According to DFT (LDA), rorisite (CaFCl) [P4/nmm] has a calculated direct band gap of 5.372 eV.
At the GFN1-xTB (tight binding) level, TiSe (titanium monoselenide) [P$\bar{6}$m2, hexagonal] shows a density of electronic states g(E) within roughly 0.2 eV on either side of the Fermi level of 3.741 states/eV per atom and an average v$_F$ of 0.491 10⁵ m/s.
According to GFN1-xTB (tight binding), ordered Sn$_{0.375}$Si$_{0.625}$ [P$\bar{4}$3m, cubic] has a volume per atom of 26 Å³ per atom.
According to PET-MAD-S 1.6 (machine-learned potential), zinc-blende GaSb [F-43m] (+1.5% uniaxial strain along [111]) has a volume per atom of 29 Å³ per atom.
According to optB88-vdW, KF (potassium fluoride) [Fm$\bar{3}$m, cubic] has a calculated energy gap of 6.2 eV. Experiment gives KF (Fm-3m) a band gap of 10.8 eV.
According to PBE0, InAl$_2$N$_3$ [P3m1, trigonal] has a calculated direct band gap of 3.022 eV.
At the HSE06@PBE level, rutile magnesium fluoride (P = 2 GPa) shows a calculated energy gap of 9.4 eV. In the lab, MgF2 (P42/mnm) at ambient pressure shows a band gap of 12.4 eV (reflectance).
According to DFT-PBEsol, antifluorite lithium selenide [Fm$\bar{3}$m, cubic] (P = 8 GPa) has a hole effective mass m$_h$* harmonically averaged over directions of 0.512 m₀.
According to DFT-PBEsol, AlWCO [P3m1, trigonal] has a volume per atom of 12 Å³ per atom.
At the DFT (r2SCAN) level, cubic cadmium fluoride (under biaxial strain of +0.8% in the (001) plane) shows a calculated energy gap of 3.7 eV. When unstrained CdF2 (Fm-3m) is measured, the band gap is 8.0 eV (approximate value).
According to DFT-PBEsol, BaAuP [P63/mmc] has a bulk modulus of 68 GPa.
At the HSEsol level, zinc-blende cadmium selenide shows a calculated energy gap of 1.4 eV. In experiments on it, the band gap is 1.7 eV (sphalerite, 300 K, direct).
According to DFT (r2SCAN), bcc tin [Im$\bar{3}$m, cubic] has a D$_{calc}$ of 7.338 g cm⁻³, an average nearest-neighbor distance of 3.268 Å, an a of 3.773 Å and a minimum pair distance r$_{min}$ around Sn sites of 3.268 Å. Experiment gives Sn (white, tetragonal, I41/amd) a density of 7.31 g/cm³ (298 K).
According to DFT-PBEsol, Au$_5$Sn [R32, rhombohedral] (uniaxial strain ε = +2.4% along [0001]) has a density of electronic states g(E) within roughly 0.2 eV on either side of the Fermi level of 0.242 states/eV per atom, a Drude plasma energy ħω_p averaged over directions of 5.859 eV, a basal-plane Drude plasma energy ħω_p of 6.331 eV, a bare c-axis plasma frequency ω$_p$,c of 4.777 eV, a direction-averaged ρλ of 14.21 10⁻¹⁶ Ω m² and a basal-plane ρλ of 12.02 10⁻¹⁶ Ω m².
At the DFT (r2SCAN) level, Ag (silver) shows an electron-phonon coupling parameter of 0.138 and a 300 K electron mean free path of 49.66 nm. Measurements on Ag (Fm-3m) find an electron–phonon coupling constant of 0.1 (point-contact (transport-like) lambda, free-electron model, point-contact spectroscopy).
At the DFT (LDA) level, Li$_2$AuGa [F$\bar{4}$3m, cubic] shows a volume per atom of 14 Å³ per atom. Experiment gives Li2AuGa (F-43m) a volume of 14.81 Å³/atom (diffraction).
At the DFT (r2SCAN) level, Ti (titanium) [P6/mmm, hexagonal] (P = 4 GPa) shows a bulk resistivity at room temperature of 53 micro-ohm cm. When Ti (α hcp, P63/mmc) at ambient pressure is measured, the resistivity is 42 μΩ cm.
According to DFT-PBEsol, ordered ZnS$_{0.5}$Te$_{0.5}$ [R3m, rhombohedral] (uniaxial strain ε = -1.5% along [0001]) has an average lateral strain of 0.412 %.
At the DFT-PBEsol level, matlockite-type BaFBr [P4/nmm, tetragonal] shows an elastic modulus C$_{33}$ of 55.64 GPa, an elastic modulus C$_{44}$ of 20.27 GPa, a Poisson's ratio ν$_H$ in the Hill approximation of 0.307, a speed of sound (longitudinal, polycrystalline) of 3.590 km/s, a polycrystalline transverse sound velocity of 1.896 km/s and a Θ$_D$ (elastic) of 217.5 K. Measurements on it find a C33 of 55.4 GPa (sound velocities) and a C44 of 20.9 GPa (sound velocities).
According to DFT (LDA), KYS$_2$ [R$\bar{3}$m, rhombohedral] has a volume per atom of 24 Å³ per atom. In experiments on it, the volume is 25.54 Å³/atom (293 K, diffraction).
At the DFT-PBEsol level, rock-salt RbBr [Fm-3m] shows a Poisson's ratio ν$_H$ in the Hill approximation of 0.286, a speed of sound (longitudinal, polycrystalline) of 2.603 km/s, a polycrystalline transverse sound velocity of 1.425 km/s and a Θ$_D$ (elastic) of 138.2 K. As measured, it has a Poisson's ratio of 0.297 (rock salt, single crystal, 300 K, Hill average of measured single-crystal constants, ultrasonic pulse), a longitudinal speed of sound of 2.585 km/s (rock salt, single crystal, 295 K, Hill average of single-crystal constants, ultrasonic pulse), a transverse speed of sound of 1.382 km/s (NaCl structure, polycrystal, derived from elastic constants and density, VRH average) and a Debye temperature of 129 K (from elastic constants).
At the DFT-PBEsol level, MoPt2-type WPt$_2$ shows a density of electronic states g(E) within roughly 0.2 eV on either side of the Fermi level of 0.550 states/eV per atom, an average v$_F$ of 5.689 10⁵ m/s, a shear modulus (VRH average) of 158.2 GPa, an isotropic Young's modulus in the Voigt–Reuss–Hill (VRH) scheme of 408.5 GPa, a Poisson's ratio ν$_H$ in the Hill approximation of 0.291 and a speed of sound (longitudinal, polycrystalline) of 5.031 km/s.
According to DFT (r2SCAN), GeC$_7$ [P$\bar{4}$3m, cubic] has a volume per atom of 7 Å³ per atom.
At the PET-MAD-S 1.6 (machine-learned potential) level, ordered Ga$_{0.5}$Al$_{0.5}$N [R3m, rhombohedral] (P = 1.5 GPa) shows a κ$_l$,avg (300 K) of 157.9 W/(m K), a κ$_L$ (⊥ c, 300 K) of 175.1 W/(m K), a c-axis lattice thermal conductivity at 300 K of 123.6 W/(m K) and an isotopically pure lattice thermal conductivity κ$_{pure}$ at 300 K, averaged over x, y and z of 171.8 W/(m K).